Computed values

Q: What does DFT (LDA) give for C$_4$H$_9$NO$_2$Te (P$\bar{1}$)?
A: The computed direct band gap is 3.014 eV.

Task: estimate the DFT-r2SCAN result for AlPtYGe (Cmcm) (-1.5% equibiaxial strain in (001)).
Answer: a 3.982 Å, b-axis length 17.90 Å, unit-cell parameter c 4.300 Å, ρ 8.311 g/cm³, mean NN distance 2.619 Å and shortest Ge nearest-neighbour distance 2.428 Å

Q: What does DFT-PBEsol give for Cu$_2$BeI$_4$ (I$\bar{4}$2m)?
A: The ΔH$_f$ is -0.5 eV per atom.

Task: estimate the DFT-PBEsol result for SnZnCu$_2$S$_4$ (Ama2) (+2.4% uniaxial strain parallel to [100]).
Answer: D(E) averaged from about 0.4 eV below to about 0.4 eV above E$_F$ 0.303 states/eV per atom, E(ε) − E(0) 2.100 meV/atom and σ (uniaxial, tension positive) 1.390 GPa

Q: What does DFT-r2SCAN give for Tl$_2$Fe$_3$Ti (P4/mmm) (remark: doubtful)?
A: The net spin moment is 1.1 μB per atom.

Q: What does GFN1-xTB (tight binding) give for laitakarite (Bi$_4$Se$_3$) (+1.2% uniaxial strain parallel to [11$\bar{2}$0])?
A: The volume is 28 Å³ per atom.
Experiment gives unstrained Bi4Se3 (R-3m) a volume of 30.08 Å³/atom (diffraction).

Task: estimate the rVV10 result for C$_{10}$H$_6$Br$_2$AuI$_4$N$_2$ (P$\bar{1}$).
Answer: volume 18 Å³ per atom

Task: estimate the WC result for Ge$_2$SeTe (P4/mmm) (remark: doubtful: it includes the strain energy of another functional's geometry).
Answer: ΔH$_f$ -0.1 eV per atom

Q: What does PBEsol+DMFT give for CrVZr$_4$N$_6$ (C2/m)?
A: The computed band gap is 0.0 eV.

Task: estimate the WC result for Pd$_2$BaSb$_2$ (I4/mmm).
Answer: D(E) averaged from about 0.2 eV below to about 0.2 eV above E$_F$ 0.424 states/eV per atom

Task: estimate the OFR2 result for Hf5C4N (R-3m) (remark: doubtful: it includes the strain energy of another functional's geometry).
Answer: ΔH$_f$ -1.4 eV per atom

Task: estimate the TASK result for post-aragonite BaCO$_3$ (remark: doubtful).
Answer: directional harmonic mean hole mass ⟨1/m$_h$*⟩⁻¹ 2.340 m_e